WMo3S7Se in P3m1, neutral S_W, 48 atoms per supercell
functional: GFN1-xTB (tight binding)
theoretical gap between filled and empty levels: 0.057 eV

Mg2SSe in P-4m2, neutral S-on-Se antisite, 32-atom cell, from the pure elements
functional: PET-OMat-S+D3(BJ) (machine-learned potential)
formation energy: -0.57 eV

xenotime YPO4
functional: PBE
theoretical band gap: 6.07 eV
experimental value: optical gap = 8.55 eV (powder, 7 K, exciton peak in VUV luminescence excitation spectrum)

BiInSb2Te6 in Cm
functional: PBE+D3(BJ)
lattice constant a: 20.09 Å
lattice constant b: 4.310 Å
lattice constant c: 7.383 Å
density: 6.984 g/cm³
mean distance to the nearest neighbour: 3.004 Å
β of the conventional cell: 97.52 °

monoclinic GaAlO3(110) surface, 5.8 Å thin film
functional: PBEsol
ionization potential: 7.12 eV

SnGe7 in Pmm2, neutral Sn_Ge (site 1 of 7), 32 atoms per supercell
functional: PBE
mean outward shift of the defect site's first shell of neighbours: 0.110 Å
largest shift of a host atom: 0.132 Å

B1 ScN, neutral Va_Sc, 32 atoms per supercell
functional: r2SCAN
remark: doubtful: the moment doesn't fit the electron count, so bands are partly filled on this k-mesh
net spin moment of the cell: 1.518 μB
largest spin moment on one atom: 0.196 μB

Ti2SnN3Br(110) surface in P4/mmm, 10.8 Å thin film
functional: PBEsol
theoretical band gap: 0.00 eV

orthorhombic PtSi in Pnma, (001) surface, 9.0 Å film
functional: PBEsol
density of states within about 0.2 eV of the Fermi level: 0.438 states/eV per atom

TiGeSi in F222, Ga substituting for Ge, 1 in 12
functional: PBE
lattice constant a: 4.933 Å
lattice constant b: 8.465 Å
lattice constant c: 8.716 Å
mean distance from the doped site to its 10 nearest neighbours: 2.741 Å
change in volume per atom: 0.137 %

TaN, thin (10-10)-oriented layer, thickness ≈ 8 Å
functional: PBEsol
work function: 4.41 eV

MoN in P63/mmc, neutral Va_Mo (site 1 of 2), 32-atom supercell, Mo-rich conditions
functional: r2SCAN
formation energy: 1.21 eV

B1 MgS
functional: B3LYP
theoretical band gap: 4.16 eV

Ga5Al2PAs6 in Cm, Sb substituting for As (site 5 of 6), 1 in 18
functional: PBEsol
theoretical widest gap near the Fermi level: 0.585 eV
theoretical gap between filled and empty levels: 0.585 eV

GeSnSiN4 in Pm
functional: PBEsol
energy of mixing from GeSi2N4 and GeSn2N4 in the Pm structure: 35.06 meV/atom

InBNSb in P3m1, Sn substituting for Sb, under -1.2% of biaxial strain in the (0001) plane (on the ordered crystal's own axes), 1 in 9
functional: PBEsol
lattice constant a: 3.555 Å
lattice constant c: 6.156 Å
mean distance from the doped site to its 3 nearest neighbours: 2.296 Å
change in volume per atom: 0.277 %

orthorhombic Ag3Sn
functional: PBEsol
lattice constant a: 4.787 Å
lattice constant b: 5.924 Å
lattice constant c: 5.123 Å
experimental value: a = 2.99, c = 4.81 Å (on the paper's own axes)

CdZnO2(100) surface in Pmn21, 10.2 Å thin film
functional: PBEsol
electron affinity: 5.15 eV

Li2ZrTeO6 in R3, Zn_Li (site 1 of 2), site fraction 1/8
functional: mBJ
theoretical widest gap near the Fermi level: 3.753 eV
theoretical gap between filled and empty levels: 0.000 eV
experimental value: undoped Li2ZrTeO6 (R3): band gap = 4.06 eV

CrSn2 in P6422
functional: PBEsol
density of states within about 0.2 eV of the Fermi level: 0.701 states/eV per atom
spin polarisation near the Fermi level: 10.11 %
largest spin moment on one atom: 2.736 μB

W2CoPtP2(100) surface in Pmn21, 7.9 Å thin film
functional: PBE
density of states within about 0.2 eV of the Fermi level: 0.796 states/eV per atom

In3Ga2Al3PN7 in Cm
functional: PET-OMat-S (machine-learned potential)
formation energy: -0.49 eV/atom

AgAl(11-20) surface in P-6m2, 4.4 Å thin film
functional: PBEsol
surface energy: 1.18 J/m2

CsCl-type TaW
functional: PET-OMat-S (machine-learned potential)
volume: 17.1 Å³/atom

FeCoB(010) surface in Ima2, 10.1 Å thin film
functional: PBE
surface energy: 3.11 J/m2

Mg2BVO6 in R3, neutral Va_B, 40-atom cell, chemical potentials of the pure elements
functional: PBEsol
formation energy: 9.98 eV

ZnLa2P2Te in P-6m2, (11-20) surface, 6.9 Å film
functional: PBE
surface energy: 0.62 J/m2

zinc-blende AlSb(110) surface, 13.1 Å thin film
functional: HSE06
electron affinity: 4.04 eV
experimental value: electron affinity = 3.6 eV ((110) face, photoelectric threshold minus the band gap)

ScZn3(0001) surface in P63/mmc, 8.8 Å thin film
functional: AM05
remark: doubtful
density of states within about 0.2 eV of the Fermi level: 0.552 states/eV per atom

PbZnSSe in P3m1
functional: PBEsol
remark: doubtful: it includes the strain energy of another functional's geometry
formation energy: -0.47 eV/atom

wurtzite AlN in P63mc, neutral Al vacancy, under +1% of biaxial strain in the (0001) plane, 36-atom cell, Al-rich
functional: AM05
remark: doubtful: it includes the strain energy of another functional's geometry
formation energy: 9.51 eV

Mg2BeZn2S5 in R3m, Cl_S (next to 1 Be and 3 Zn), site fraction 1/20
functional: PET-OMat-S (machine-learned potential)
substitution energy: 0.72 eV